When TaNb₃Ni₈Cu₄ intermetallic (Fmm2) (at 10 GPa) is calculated with DFT (r2SCAN), the d_max from Ni to its first coordination shell is 2.609 Å and the ΔV/V is -4.138 %.

We ran PET-OMat-S (machine-learned potential) on HfMoCN (P3m1) and found that its formation energy from the elements is -0.46 eV/atom.

When gold thallium chloride (AuTlCl₄) (C2/m) (on the lattice of AuTlBr4) is calculated with DFT (LDA) (remark: doubtful), the hole effective mass (harmonic mean over directions) is 2.093 m_0.

When Fe3CoN4 (P-43m) (+1% biaxial strain in the (001) plane) is calculated with PBEsol+DMFT, the theoretical band gap is 0.00 eV.

When CsUAgSe3 (Cmcm) is calculated with r2SCAN+SOC, the density of electronic states g(E) within roughly 0.4 eV on either side of the Fermi level is 0.331 states/eV per atom, the largest on-site spin moment is 2.015 Bohr magnetons and the maximum absolute m_orb over all atomic sites is 1.012 Bohr magnetons.

We ran DFT-PBEsol on gallium(II) sulfide (Pnnm) (started as Pnnm) and found that its mean atomic volume is 20.0 Å3/atom. Experiment gives GaS (P63/mmc) a volume of 21.57 Å³/atom (diffraction).

When yttrium gallium tin silicide (YGaSnSi) (P4/mmm) is calculated with DFT-PBEsol, the mean atomic volume is 20.4 Å3/atom.

We ran N12 on Ba₂IrRuIn₄ intermetallic (Amm2) and found that its density of electronic states g(E) within roughly 0.2 eV on either side of the Fermi level is 0.663 states/eV per atom.